DFT results

LDA gives a (100)-oriented orthorhombic HfTaSi<sub>4</sub> surface (Pmma, no. 51) (7.2 Å thick film) (remark: doubtful) a density of states N(E) averaged over approximately E<sub>F</sub> ± 0.2 eV of 0.355 states/eV per atom.
PBE gives a (11-20)-oriented rhombohedral ordered Ta<sub>0.5</sub>Nb<sub>0.5</sub>C surface (R-3m, no. 166) (9.4 Å thick film) (remark: doubtful: it includes the strain energy of another functional's geometry) an E<sub>surf</sub> of 3.18 J/m2.
r²SCAN gives the neutral Li interstitial in tetragonal WCrO<sub>4</sub> (P-42<sub>1</sub>m, no. 113) (24-site supercell) a total spin magnetic moment of the cell of 0.901 μB and a maximum local spin moment of 2.199 μB.
HSE06@PBE predicts that a (010)-oriented monoclinic Ga<sub>5</sub>AlAs<sub>6</sub> surface (Cm, no. 8) (6.1 Å thick film) has a theoretical E<sub>g</sub> (direct) of 1.186 eV.
HSE06@PBE predicts that chalcopyrite silver thiogallate has a theoretical energy band gap of 1.93 eV. Experimentally, it has a band gap of 2.7 eV (chalcopyrite, 298 K).
LDA predicts that a (100) film of VO2 (about 11 Å thick, with S for the outermost O) has a net magnetization of 0.23 μB per atom.
PBEsol predicts that a (110) film of tantalum (around 14 angstroms thick, outermost tantalum swapped out for tungsten) has a work function of 4.80 eV.
PBE+D3(BJ) gives a sheet of monoclinic BiSbBr<sub>6</sub> (C2, no. 5) (2L) an average distance from each atom to its closest neighbor of 2.836 Å, a distance between the outermost atomic planes of 9.790 Å and an average interlayer distance d of 6.455 Å.
LDA gives a sheet of ScSbSe2Te (R3m) (1 layer) (remark: doubtful) an electron affinity χ of 4.91 eV.
PW91 gives a (010)-oriented orthorhombic In<sub>3</sub>P<sub>2</sub>As surface (Imm2, no. 44) (12.6 Å thick film) an electron affinity χ of 4.16 eV.
revPBE+D3(BJ) predicts that rhombohedral ordered GaTe<sub>0.5</sub>Se<sub>0.5</sub> (R3m, no. 160) has an average electron effective mass of 0.09 m_e.
MACE-MPA-0+D3(BJ) (machine-learned potential) gives a neutral O vacancy (site 4 of 5) in orthorhombic Pb<sub>2</sub>TiSnO<sub>6</sub> (Amm2, no. 38) (30-atom supercell, elemental reference states) a ΔE<sub>f</sub> of 3.76 eV.
PBEsol+D3(BJ) gives a sheet of rhombohedral BiSbSeTe<sub>2</sub> (R3m, no. 160) (1 ML) a direction-averaged hole mass m<sub>h</sub> (harmonic mean) of 0.274 m_e.
PBE+D3(BJ) gives monoclinic zirconium tetrachloride (P2/c, no. 13) (remark: doubtful) a cell volume per atom of 27.6 Å³ per atom. Measurements on it find a volume of 27.82 Å³/atom (diffraction).
r²SCAN gives trigonal ordered W<sub>0.5</sub>Mo<sub>0.5</sub>N (P3m1, no. 156) a density of states N(E) averaged over approximately E<sub>F</sub> ± 0.4 eV of 0.346 states/eV per atom.
B3LYP+D3(BJ) gives a (11-20)-oriented delafossite copper gallium oxide surface (R-3m, no. 166) (8.9 Å thick film) an ionisation energy of 5.68 eV.